{"compound": "Sc3CoIn2", "space_group": "P4/mmm", "system": "+2.4% biaxial strain in the (110) plane, other dimensions held", "method": "r2SCAN", "density of electronic states g(E) within roughly 0.2 eV on either side of the Fermi level [states/eV per atom]": 0.357, "spin polarization near the Fermi level [%]": 7.33, "maximum atom-resolved spin moment [μB]": 1.623, "mean in-plane stress σ∥ (positive = tensile) [GPa]": 4.123}
{"compound": "SrMoF6", "space_group": "C2/m", "method": "LDA", "remark": "doubtful: it includes the strain energy of another functional's geometry", "ΔEf [eV atom⁻¹]": -3.40}
{"compound": "B5P3AsSb", "space_group": "R3m", "method": "PBEsol", "remark": "doubtful: the gap is so narrow that the bands may be crossed or inverted", "calculated minimum direct band gap [eV]": 1.686}
{"compound": "TaVMn4Ga2", "space_group": "I4/mmm", "method": "PBEsol+SOC", "remark": "doubtful: the result may owe much to the strain of another method's geometry", "density of electronic states g(E) within roughly 0.4 eV on either side of the Fermi level [states/eV per atom]": 0.807, "maximum atom-resolved spin moment [μB]": 1.738}
{"compound": "BaNb2O6", "space_group": "C2/m", "system": "-0.8% strain applied along the [001] axis", "method": "SevenNet-l3i5 (machine-learned potential)", "lowest zone-center optical phonon frequency (negative if imaginary) [1/cm]": 78.73}
{"compound": "Ba2ZrS2Se2", "space_group": "I4/mmm", "method": "WC", "calculated bandgap energy [eV]": 0.41}
{"compound": "Li2RaSiSe4", "space_group": "I-42m", "method": "MS0", "hole conductivity effective mass (directional harmonic mean) [m₀]": 0.894}
{"compound": "CaS2", "space_group": "Immm", "method": "PBEsol+D3(BJ)", "volume per atom [Å3/atom]": 21.6}
{"compound": "Ga4PBi2Sb", "space_group": "R3m", "method": "HSE06", "density of electronic states g(E) within roughly 0.2 eV on either side of the Fermi level [states/eV per atom]": 0.049}
{"compound": "Pd9AlSn2", "space_group": "P-3m1", "method": "SCAN", "remark": "doubtful: it includes the strain energy of another functional's geometry", "mixing energy relative to Pd3Sn and Pd3Al in the Pm-3m structure [meV per atom]": 13.21}
{"compound": "Au2Hg2Sc2TeS5", "space_group": "P1", "method": "HSE06", "calculated bandgap energy [eV]": 2.29}
{"compound": "ordered Mg0.5Zn0.5O", "space_group": "P4/nmm", "system": "-2% (001) biaxial strain", "method": "rigid-ion Morse (force field)", "energy relative to the unstrained structure [meV per atom]": 8.584, "mean in-plane stress σ∥ (positive = tensile) [GPa]": -7.809}
{"compound": "Na2MgGeTe4", "space_group": "I-42m", "method": "r2SCAN", "ΔEf [eV atom⁻¹]": -0.73}
{"compound": "KRb3Sr4Bi4", "space_group": "I4mm", "method": "optPBE-vdW", "ΔEf [eV atom⁻¹]": -0.74}
{"compound": "TaSe2", "space_group": "R-3m", "system": "-0.75% uniaxial strain along [11-20]", "method": "rev-vdW-DF2", "calculated bandgap energy [eV]": 0.00, "observed": "unstrained TaSe2 (P63/mmc): band gap 0 eV (a metal, no gap)"}
{"compound": "BaCu2GeSe4", "space_group": "I222", "system": "-1.5% (001) biaxial strain", "method": "r2SCAN", "longest Ge–neighbour distance in the first coordination sphere [Å]": 2.372, "(001) out-of-plane strain [%]": 1.404}
{"compound": "B2 NiMn", "space_group": "Pm-3m", "system": "+4.5% strain applied along the [111] axis", "method": "PBEsol", "net magnetization [μ_B/atom]": 2.16}
{"compound": "Ga2S2Te", "space_group": "I41md", "system": "ε = +3% along [100], all other strain components zero", "method": "HSE06", "calculated bandgap energy [eV]": 2.96}
{"compound": "Mo3S5Te", "space_group": "Cm", "method": "r2SCAN+D3(BJ)", "average electron effective mass [m₀]": 0.72}
{"compound": "Mg2Zn3CdSe4Te2", "space_group": "Cm", "method": "PET-OMAD-S (machine-learned potential)", "isotropic shear modulus μ (Hill approximation) [GPa]": 17.65, "modulus of elasticity (Hill average) [GPa]": 47.20, "max. Γ phonon freq. (computed cell) [1/cm]": 310.9, "mixing energy relative to MgZn2Se2Te and MgCd2Se2Te in the P3m1 structure [meV per atom]": 1.920, "ν (Hill average)": 0.337, "longitudinal wave velocity of the polycrystalline aggregate [km/s]": 3.853}
{"compound": "Ti4Cu3Hg", "space_group": "I4/mmm", "method": "MACE-MPA-0 (machine-learned potential)", "isotropic shear modulus μ (Hill approximation) [GPa]": 35.62, "modulus of elasticity (Hill average) [GPa]": 96.79, "max. Γ phonon freq. (computed cell) [1/cm]": 276.9, "mixing energy relative to TiHg and TiCu in the P4/mmm structure [meV per atom]": 37.33, "ν (Hill average)": 0.359}
{"compound": "RbNaMg2P2", "space_group": "P4mm", "method": "MS1", "average electron effective mass [m₀]": 0.25}
{"compound": "Al3PAs2", "space_group": "Imm2", "method": "r2SCAN", "remark": "without LO-TO splitting", "highest optical phonon frequency at Γ [1/cm]": 423}
{"compound": "AuIn2", "space_group": "P4/mmm", "system": "constrained to the PdIn2 lattice", "method": "r2SCAN", "ab-plane electron-phonon resistivity at 300 K [micro-ohm cm]": 10.60, "c-axis ρe-ph at 300 K [micro-ohm cm]": 14.30, "electron-phonon coupling parameter": 0.419, "electronic mean free path ℓ at 300 K [nm]": 12.41, "observed": "unstrained AuIn2 (Fm-3m): resistivity 6.3 μΩ cm (273 K)"}
{"compound": "InN", "system": "+4.5% shear deformation between [1-100] and [0001]", "method": "vdW-DF3-opt1", "calculated bandgap energy [eV]": 0.00, "observed": "unstrained InN (wurtzite, P63mc): band gap 0.7 eV (298 K, approximate)"}
{"compound": "BrCl", "space_group": "Cmcm", "system": "+0.5% (100) biaxial strain", "method": "HSE06+D3", "lowest zone-center optical phonon frequency (negative if imaginary) [1/cm]": -130.8}
{"compound": "InGaPSb", "space_group": "Pmm2", "system": "+3% strain applied along the [100] axis", "method": "vdW-DF2", "remark": "without LO-TO splitting", "highest optical phonon frequency at Γ [1/cm]": 266}
{"compound": "In4PN2Sb", "space_group": "P-4m2", "method": "r2SCAN-L", "volume per atom [Å3/atom]": 22.3}
{"compound": "MgZnSiO4", "space_group": "Cmc21", "method": "r2SCAN+D4", "calculated bandgap energy [eV]": 3.99}
{"compound": "BeInAlTe4", "space_group": "I-4", "method": "PBEsol", "bulk modulus [GPa]": 35}
{"compound": "MgBeAsH", "space_group": "P3m1", "method": "MACE-MPA-0 (machine-learned potential)", "remark": "without LO-TO splitting", "highest optical phonon frequency at Γ [1/cm]": 1528}
{"compound": "SrO", "space_group": "P63mc", "system": "on the lattice of BaO", "method": "HSE06", "calculated bandgap energy [eV]": 3.40, "observed": "unstrained SrO (Fm-3m): band gap 5.7 eV"}